## K₂NaTa₃O₉ in P3̄m1, No. 164
DFT-HSE06 results
computed maximum gap around the Fermi energy: 3.632 eV
computed energy of the lowest unoccupied state relative to the highest occupied state: 3.632 eV

## Ca₂PbBr₆, neutral Ca vacancy (V_Ca) in a sheet, 27-atom host supercell
DFT (LDA) results
computed maximum gap around the Fermi energy: 2.771 eV
computed energy of the lowest unoccupied state relative to the highest occupied state: 0.381 eV

## Li₂ClBr in I4̄2d, No. 122, substitutional Te on the Cl site (Te_Cl), sublattice concentration 1/8
DFT-HSE06 results
computed maximum gap around the Fermi energy: 3.609 eV
computed energy of the lowest unoccupied state relative to the highest occupied state: 0.000 eV
net spin magnetic moment per cell: 1 μ_B
maximum site-projected spin moment: 0.583 μ_B

## Cd₆S₂Se₃Te in Cm, No. 8, substitutional As on the Se site (As_Se) (site 2 of 3), sublattice concentration 1/9
DFT-r2SCAN results
computed maximum gap around the Fermi energy: 0.779 eV
computed energy of the lowest unoccupied state relative to the highest occupied state: 0.000 eV

## MnHgC₄N₄S₄ in I4̄, No. 82, substitutional As on the S site (As_S), sublattice concentration 1/8
r2SCANh results
remark: doubtful
computed maximum gap around the Fermi energy: 1.800 eV

## Ga₅Al₂PAs₆ in I4̄m2, No. 119, substitutional Sb on the As site (Sb_As) (site 2 of 3), sublattice concentration 1/12
r2SCAN+D3(BJ) results
computed maximum gap around the Fermi energy: 1.252 eV
computed energy of the lowest unoccupied state relative to the highest occupied state: 1.252 eV

## K₂Cu₃Ge₅O₁₄ in P1̄, No. 2
HSEsol results
computed maximum gap around the Fermi energy: 3.427 eV
computed energy of the lowest unoccupied state relative to the highest occupied state: 3.427 eV
maximum site-projected spin moment: 0.722 μ_B

## Ga₃Al₅P₈ in Amm2, No. 38, substitutional Sn on the Ga site (Sn_Ga) (site 2 of 2), sublattice concentration 1/6
DFT-PBEsol results
computed maximum gap around the Fermi energy: 1.348 eV
computed energy of the lowest unoccupied state relative to the highest occupied state: 0.000 eV

## AlPS4 in C2/m
BLYP+D3 results
computed maximum gap around the Fermi energy: 2.025 eV
computed energy of the lowest unoccupied state relative to the highest occupied state: 2.025 eV

## Ca2AlBiO6 in P21/c, Mo substituting for Bi, 1 in 4
DFT-PBEsol results
computed maximum gap around the Fermi energy: 1.897 eV
computed energy of the lowest unoccupied state relative to the highest occupied state: 0.000 eV

## SrHgGeSe₄ in Ama2, No. 40, substitutional Cl on the Se site (Cl_Se) (site 1 of 3), sublattice concentration 1/16
DFT-r2SCAN results
computed maximum gap around the Fermi energy: 1.148 eV
computed energy of the lowest unoccupied state relative to the highest occupied state: 0.000 eV
expt.: undoped SrHgGeSe4 (Ama2): band gap 2.42 eV (powder)

## CdRh₂O₄ in I4₁/amd, No. 141, substitutional Ir on the Rh site (Ir_Rh), sublattice concentration 1/8
evGW@r2SCAN results
computed maximum gap around the Fermi energy: 1.768 eV
computed energy of the lowest unoccupied state relative to the highest occupied state: 1.768 eV

## Bi₂Se₃ in R3̄c, No. 167, neutral O interstitial (Oᵢ), 30-atom host supercell
DFT-HSE06 results
computed maximum gap around the Fermi energy: 1.069 eV
computed energy of the lowest unoccupied state relative to the highest occupied state: 1.069 eV
expt.: undoped Bi2Se3 (tetradymite, R-3m): band gap 0.27 eV (298 K)

## fergusonite LaNbO₄ in C2/c, No. 15, substitutional In on the Nb site (In_Nb), sublattice concentration 1/4
DFT-HSE06 results
computed maximum gap around the Fermi energy: 3.272 eV
computed energy of the lowest unoccupied state relative to the highest occupied state: 1.927 eV
net spin magnetic moment per cell: 2 μ_B
maximum site-projected spin moment: 0.832 μ_B
expt.: undoped LaNbO4 (monoclinic fergusonite, C2/c): band gap 4.35 eV (powder, UV-vis diffuse reflectance)

## Pb7S4Se3 in P1
B3LYP results
computed maximum gap around the Fermi energy: 1.219 eV
computed energy of the lowest unoccupied state relative to the highest occupied state: 1.219 eV

## BeCdGe₂P₄ in I4̄, No. 82, substitutional Sn on the Ge site (Sn_Ge) (site 1 of 2), sublattice concentration 1/10
SG4 results
computed maximum gap around the Fermi energy: 0.941 eV
computed energy of the lowest unoccupied state relative to the highest occupied state: 0.941 eV

## Y₂CN₂O₂ in P6₃/mmc, No. 194
RS-DDH results
computed maximum gap around the Fermi energy: 6.023 eV
computed energy of the lowest unoccupied state relative to the highest occupied state: 6.023 eV

## SiO₂ in P2₁2₁2₁, No. 19, substitutional Be on the Si site (Be_Si) (site 2 of 2), 6.25% Be doping
DFT-r2SCAN results
computed maximum gap around the Fermi energy: 5.086 eV
computed energy of the lowest unoccupied state relative to the highest occupied state: 0.674 eV
expt.: undoped SiO2 (quartz, P3121): band gap 9.0 eV (approximate)

## RbTlBr₃ in R3̄, No. 148, neutral Tl vacancy (V_Tl) (site 1 of 2), 40-atom host supercell
DFT-PBEsol results
remark: doubtful: the result may have an error that comes from the set-up or the analysis
computed maximum gap around the Fermi energy: 0.440 eV

## MgTe in P4₂/mnm, No. 136
RS-DDH results
computed maximum gap around the Fermi energy: 3.735 eV
computed energy of the lowest unoccupied state relative to the highest occupied state: 3.735 eV
expt.: MgTe (phase not stated): band gap 3.49 eV

## Mg₂Al₂Se₃Te₂ in P3̄m1, No. 164, neutral Te vacancy (V_Te), 63-atom host supercell
DD-r2SCANH results
computed maximum gap around the Fermi energy: 2.347 eV
computed energy of the lowest unoccupied state relative to the highest occupied state: 2.347 eV

## BaGa₂Se₄ in Cccm, No. 66
DD-PBE0 results
computed maximum gap around the Fermi energy: 3.126 eV
computed energy of the lowest unoccupied state relative to the highest occupied state: 3.126 eV

## CdRhF₆ in R3̄, No. 148, neutral Rh vacancy (V_Rh), 32-atom host supercell
DFT-HSE06 results
computed maximum gap around the Fermi energy: 1.863 eV
computed energy of the lowest unoccupied state relative to the highest occupied state: 0.000 eV
net spin magnetic moment per cell: 7 μ_B
maximum site-projected spin moment: 0.882 μ_B

## SnZrGe₂O₇ in C2, No. 5, neutral O vacancy (V_O) (site 3 of 4), 33-atom host supercell
DFT-HSE06 results
computed maximum gap around the Fermi energy: 3.646 eV
computed energy of the lowest unoccupied state relative to the highest occupied state: 3.646 eV

## ZnGa₂O₄ in Imma, No. 74, substitutional Mg on the Zn site (Mg_Zn), sublattice concentration 1/4
r2SCAN50 results
computed maximum gap around the Fermi energy: 7.531 eV
computed energy of the lowest unoccupied state relative to the highest occupied state: 7.531 eV

## LaZr₂NbO₈ in I4̄, No. 82, neutral Li interstitial (Liᵢ), 24-atom host supercell
DFT-PBEsol results
computed maximum gap around the Fermi energy: 3.162 eV
computed energy of the lowest unoccupied state relative to the highest occupied state: 0.000 eV

## akimotoite (MgSiO₃), substitutional Se on the Mg site (Se_Mg), sublattice concentration 1/14
DFT-HSE06 results
computed maximum gap around the Fermi energy: 3.951 eV
computed energy of the lowest unoccupied state relative to the highest occupied state: 3.951 eV
expt.: undoped MgSiO3 (enstatite, Pbca): band gap 8.8 eV (300 K, normal-incidence specular reflectance)

## NaAg₃ZrSe₄ in P4̄3m, No. 215
BEEF-vdW results
computed maximum gap around the Fermi energy: 1.306 eV
computed energy of the lowest unoccupied state relative to the highest occupied state: 1.306 eV

## LaCuHf₂N₄ in Cmcm, No. 63, substitutional Ba on the La site (Ba_La), sublattice concentration 1/6
vdW-DF-C09 results
computed maximum gap around the Fermi energy: 0.246 eV
computed energy of the lowest unoccupied state relative to the highest occupied state: 0.000 eV

## MgZnAl₄O₈ in R3m, No. 160
DFT-HSE06 results
computed maximum gap around the Fermi energy: 5.292 eV
computed energy of the lowest unoccupied state relative to the highest occupied state: 5.292 eV

## CuHg₂GaTe₄ in I4̄, No. 82
DFT-HSE06 results
computed maximum gap around the Fermi energy: 0.622 eV
computed energy of the lowest unoccupied state relative to the highest occupied state: 0.622 eV

## Cd3ZnSe2Te2 in Pmm2, neutral Te vacancy (next to 2 Cd and 2 Zn), 32-atom cell
r2SCAN+SOC results
computed maximum gap around the Fermi energy: 1.216 eV
computed energy of the lowest unoccupied state relative to the highest occupied state: 1.216 eV